compound	symmetry	system	functional	remark	highest phonon wavenumber at q = 0 (without LO–TO splitting) [cm^-1]	expt.
Al1 Ga3 Ge2 Rb4 Si2	Imm2	+1.6% axial strain in the [001] direction	DFT (PBEsol)	without LO-TO splitting	421	-
TiPtSi	Pnma	-	DFT (PBEsol)	without LO-TO splitting	452	-
ordered Hf0.5Zr1.5Pd	P4mm	-	r2SCAN meta-GGA	without LO-TO splitting	221	-
CrVO4-type GaPO4	-	-	DFT (PBEsol)	without LO-TO splitting	1131	-
In1 Si1 Te3	P-31m	-1.6% axial strain in the [1-100] direction	rVV10	without LO-TO splitting	455	-
B11 TiAg	-	-	optB88-vdW	without LO-TO splitting	297	-
C3 Si3 Sn2	Pm	(100)-plane biaxial strain: +0.5%	DFT (PBEsol)	without LO-TO splitting	1021	-
In1 Sc1 Se2	P63/mmc	(0001)-plane biaxial strain: -2%	PET-OMat-S (machine-learned potential)	without LO-TO splitting	290	-
La3 Ru1 Zn2	P4/mmm	(001)-plane biaxial strain: -0.8%	HSE06 hybrid DFT	without LO-TO splitting	139	-
Al3 Ge1 La1	I4mm	-	PET-MAD-S 1.6 (machine-learned potential)	without LO-TO splitting	348	-
Br4 H2 K1 Tl1	I422	constrained to the KTlH2Cl4 lattice	DFT (PBEsol)	without LO-TO splitting	1098	-
Ca1 Ge1 In4 O8	R3m	-	r2SCAN meta-GGA	without LO-TO splitting	664	-
S4 Sn1 Ti1	I-4	-	r2SCAN meta-GGA	without LO-TO splitting	418	-
Ba3S2Se	P-3m1	-	DFT-LDA	without LO-TO splitting	233	-
Ag2 Mg1 Se4 Zr1	I-42m	-	DFT (PBEsol)	without LO-TO splitting	263	-
Ga1 Pt1 V6	Pm-3	-	DFT (PBEsol)	without LO-TO splitting	273	-
Al2 Cd1	Fm-3m	-	r2SCAN meta-GGA	without LO-TO splitting	213	-
ordered TiGa0.2Al0.8	P4/mmm	-	DFT (PBEsol)	without LO-TO splitting	313	-
C1 Si1	P3m1	[11-20] axis strained by +3%, remaining dimensions unchanged	non-SCC DFTB (tight binding)	without LO-TO splitting	783	unstrained C1 Si1 (3-layer polytype, F-43m): highest zone-centre phonon 795 cm⁻¹ (Raman)
F5 K2 Na1 Rb2	C2/m	-	PET-MAD-S 1.6+D3(BJ) (machine-learned potential)	without LO-TO splitting	284	-
Bi1 H1 Mg1 Pb1	P4/nmm	constrained to the BaMgBiH lattice	r2SCAN meta-GGA	without LO-TO splitting	587	-
Cu1 Nb1 Rh1 Ru1	Pmmm	constrained to the NbRuNiCu lattice	r2SCAN meta-GGA	without LO-TO splitting	266	-
Al1 Ni6 Zr1	P4/mmm	4 GPa	HSE06 hybrid DFT	without LO-TO splitting	337	-
Si2S3O	C2	+3% biaxial strain in the (010) plane, other dimensions held	HSE06 hybrid DFT	without LO-TO splitting	960	-
m-HfO2	-	+3% axial strain in the [001] direction	r2SCAN meta-GGA	without LO-TO splitting	780	unstrained HfO2 (P21/c): highest zone-centre phonon 773 cm⁻¹ (Raman scattering)
Al1 Mn1 Ni1 W1	F-43m	+4.5% shear, axes [001] and [110]	HSE06 hybrid DFT	without LO-TO splitting	362	-
Br3 I1	P-1	-	DFT-LDA	without LO-TO splitting	217	-
Tl2Ga2S3Te	P3m1	at 0.5 GPa	DFT-LDA	without LO-TO splitting	279	-
ZrAuCu4	F-43m	-1.6% biaxial strain in the (111) plane	EAM (force field)	without LO-TO splitting	371	-
Te2 V3	I4/mmm	-	rVV10	without LO-TO splitting	323	-
Br1 C3 N1	P21/m	-	rVV10	without LO-TO splitting	2229	-
As1 P1 Sn1 Zn1	R3m	-	HSE06 hybrid DFT	without LO-TO splitting	337	-